Calculated properties

DFT (PBEsol) run on Sc₄FePd (P4/mmm) finished: mean atomic volume = 19.0 A^3/atom
TASK run on strontium oxide (SrO) (P6₃/mmc), ε_biax = -1% in the (112̄0) plane finished: median of the optical transition energies = 10.77 eV
r2SCAN+D3(BJ) run on BiZnPTe (R3̄m), ε_biax = -1% in the (0001) plane finished: mean atomic volume = 25.4 A^3/atom
r2SCAN meta-GGA run on AgInTeSe (P1), P1 ordering, 58% unlike pairs finished: mean atomic volume = 31.0 A^3/atom
PET-MAD-S 1.6 (machine-learned potential) run on In₂Al₄As₅P (P3m1) finished: G_VRH = 34.92 GPa, E_VRH = 88.97 GPa, second-order elastic constant C11 = 115.1 GPa, second-order elastic constant C12 = 46.62 GPa, second-order elastic constant C13 = 31.61 GPa, second-order elastic constant C33 = 140.4 GPa
r2SCAN meta-GGA run on TaNbCo4 (F-43m) finished: mean atomic volume = 12.4 A^3/atom
HSE06 hybrid DFT run on RuIn2 (P4/mmm) finished: calculated band gap = 0.00 eV
HSE12 run on niobium pentaiodide (NbI₅) (P1̄), pressure: 6 GPa finished: calculated lowest direct bandgap = 1.084 eV
DFT (PBEsol) run on TiAgCuAl (F-43m) finished: bulk modulus = 137 GPa
PET-OMat-S (machine-learned potential) run on germanium-III, ε_biax = +3% in the (100) plane finished: mean atomic volume = 22.8 A^3/atom [lab value: unstrained Ge (P43212): volume 20.45 Å³/atom (diffraction)]
HSE06 hybrid DFT run on paraelectric lithium tantalate finished: mean atomic volume = 10.6 A^3/atom [lab value: LiTaO3 (R3c): volume 10.56 Å³/atom (diffraction)]
r2SCAN meta-GGA run on Pb₃CdSe₂Te₂ (R3̄m), ε_biax = -1.5% in the (112̄0) plane finished: calculated band gap = 0.73 eV
r2SCAN meta-GGA run on TiV₂C₂ (R3̄m) finished: crystal density = 5.445 g/cm^3, mean nearest-neighbour distance = 2.039 Å, length of lattice vector a = 2.960 Å, lattice constant c = 20.95 Å, Ti-site bond length averaged over the 6 nearest neighbours = 2.162 Å
DFT (PBEsol) run on CsY₂TlTe₄ (P6̄m2), ε_biax = +2.4% in the (0001) plane finished: calculated lowest direct bandgap = 1.717 eV
SevenNet-0 (machine-learned potential) run on Cd₂HgZnS₄ (P1) finished: formation energy from the elements = -0.54 eV/atom
OFR2 run on ZrTi₅AlAs₂ (Amm2) finished: electronic density of states near the Fermi level (within about 0.2 eV) = 0.432 states/eV per atom
mBEEF run on SnPb₈Si₃ (P3m1) (remark: doubtful: it includes the strain energy of another functional's geometry) finished: formation energy from the elements = 0.42 eV/atom
HLE17 run on CaPO₃ (R3̄) finished: lowest photon energy hν with α ≥ 10 μm⁻¹ = 2.913 eV, 589 nm reflectivity = 18.12 %, refractive index n (λ = 589 nm) = 2.482, k at 589 nm = 0.000, refractive index n (λ = 193 nm) = 2.037, k at 193 nm = 0.511
HSE06 hybrid DFT run on IrPt₅ (C2/m), pressure: 16 GPa finished: electronic density of states near the Fermi level (within about 0.2 eV) = 0.976 states/eV per atom
r2SCAN meta-GGA run on MnIn₂SnO₆ (R3), ε_biax = -1.5% in the (101̄0) plane finished: lattice constant c = 14.27 Å, crystal density = 6.784 g/cm^3, mean nearest-neighbour distance = 2.077 Å, shortest bond length from Mn to its first coordination sphere = 2.083 Å, distance from Mn to its farthest first-shell neighbor = 2.345 Å, strain along the (101̄0) plane normal = 1.437 %
PET-OMat-S+D3(BJ) (machine-learned potential) run on La₂TiN₂Se₂ (I4/mmm) (remark: without LO-TO splitting) finished: highest-frequency Γ mode without LO–TO splitting = 460 cm⁻¹
r2SCAN meta-GGA run on Na₆FeS₄ (P6₃mc) finished: mean atomic volume = 21.3 A^3/atom
DFT (PBEsol) run on HfPd₉Si₂ (P4/mmm) finished: bulk modulus = 206 GPa
r2SCAN+rVV10 run on Pb₂ZrTiN₄ (P4mm) finished: harmonic average of the effective mass of holes over crystal directions = 0.313 m₀